According to revPBE, Ni3Pt3FeMn (space group No. 25) has a computed E_gap of 0.00 eV.
According to rigid-ion Morse (force field), rutile SnO2 (space group P42/mnm) (+3% uniaxial strain along [001]) has a cell volume per atom of 12.1 Å3/atom. Measurements on unstrained SnO2 (P42/mnm) find a volume of 11.91 Å³/atom (diffraction).